Calculated properties

Crystal; Symmetry; Case; Functional; Remark; Result; measured
CoNiO2; R-3m; transition: Curie; r²SCAN linear response, mean field; -; mean-field Curie temperature by linear response 552 K; -
alpha-CdO4S; -; -; DFT (PBE); -; net moment 0.00 μB/atom; -
CmPt; Cmcm; -; r2SCAN meta-GGA; -; "density 15.88 g/cm³; energy above competing phases -97 meV/atom; cohesive energy 5.96 eV/atom; states at Fermi level 0.60 per eV per atom"; -
CoMnS2; I-42d; -; r2SCAN meta-GGA; -; net moment 0.50 μB/atom; -
(P3N3Br6)(Br2); Cm; -; r²SCAN+D4; -; "density 3.17 g/cm³; energy above competing phases 55 meV/atom"; -
AsLiSr; P213; -; HSE06 hybrid DFT; -; theoretical band gap 1.82 eV; -
H3Nb3Pd; P4/mmm; -; DFT (PBE); -; net moment 0.00 μB/atom; -
CaCuLa3Sb4; R3m; -; DFT (PBE); -; volume 31.6 Å³/atom; -
In2MgSe4; I-42m; -; r²SCAN+rVV10; -; static permittivity 9.2; -
ordered FeSb0.5As0.5; Pmmn; -; r2SCAN meta-GGA; -; net moment 0.00 μB/atom; -
Cs2F6LiSc; Fm-3m; -; HSE06 hybrid DFT; -; theoretical least direct gap 9.15 eV; -
Cs2IrKO6; Fm-3m; -; r2SCAN meta-GGA; -; net moment 0.00 μB/atom; -
SrF2; P-62m; -; r²SCAN+rVV10; -; volume 14.3 Å³/atom; SrF2 (Fm-3m): volume 16.26 Å³/atom (diffraction)
Ca2MnO4; Cmce; -; r2SCAN meta-GGA; -; volume 11.5 Å³/atom; -
Cl4CuRh; Imma; -; r2SCAN meta-GGA; -; "density 3.96 g/cm³; cohesive energy 3.15 eV/atom; states at Fermi level 0.71 per eV per atom"; -
IrMnSn; P4/nmm; -; r2SCAN meta-GGA; -; energy of formation -0.27 eV/atom; -
CrO6Ra2W; I4/mmm; -; r²SCAN+U+rVV10; -; "density 9.12 g/cm³; energy above competing phases 5 meV/atom"; -
β-C2CuRb; -; -; DD-r²SCANH with spin-orbit coupling; -; excess of the least direct gap over the band gap by DD-r2SCANH 0.15 eV; -
Fe3Te3Tl; P63/m; -; r2SCAN meta-GGA; -; "density 7.62 g/cm³; cohesive energy 3.37 eV/atom"; -
O2Te; P-3; -; r²SCAN+rVV10; -; energy of formation -0.89 eV/atom; O2Te (P41212): formation enthalpy -77.58 kcal/mol (291 K)
Mg2Mn3O8Zn; C2/m; -; r2SCAN meta-GGA; the magnetic order is undecided; net moment 0.00 μB/atom; -
AtAuS2; C2/m; -; r²SCAN+D4; -; theoretical band gap 0.00 eV; -
GaMg2; P-62c; -; DFT (PBE); -; energy of formation -0.14 eV/atom; formation enthalpy -0.0941 eV/atom (derived from measured fusion and liquid mixing enthalpies, fusion and mixing calorimetry)
BiCl12Cs4Sb; R-3m; -; HSE06 hybrid DFT; -; theoretical band gap 0.77 eV; -
stannite Cu2CdSnSe4; I-42m; -; r2SCAN meta-GGA; -; "density 5.70 g/cm³; energy above competing phases 7 meV/atom; cohesive energy 3.23 eV/atom"; density 5.76 g/cm³ (tetragonal, experimental)
FePtAu; P4mm; -; r2SCAN meta-GGA; -; net moment 0.00 μB/atom; -
Cd2Ir2O7; Fd-3m; -; r2SCAN meta-GGA; the magnetic order is undecided; net moment 0.08 μB/atom; -
BaHfN2; P4/nmm; -; r²SCAN+rVV10; -; "density 8.05 g/cm³; energy above competing phases -111 meV/atom; cohesive energy 6.27 eV/atom"; -
CaFeO3; P21/c; -; HSE06 hybrid DFT; -; theoretical band gap 0.93 eV; -
Br8Fe2Pd; C2/m; -; r²SCAN+U+rVV10; -; "largest atomic moment 3.83 μB; magnetisation 0.00 T; lead of parallel spins over the best other order -13 meV per magnetic atom"; -
CGd2La4Pb2; I4/mmm; -; DFT (PBEsol); -; "density 8.70 g/cm³; states at Fermi level 0.96 per eV per atom"; -
O8PbRe2; P-3m1; -; r²SCANh; -; "theoretical least direct gap 5.16 eV; theoretical band gap with spin-orbit coupling 4.65 eV; density 6.14 g/cm³; energy above competing phases 32 meV/atom"; O8PbRe2 (phase not stated): density 6.93 g/cm³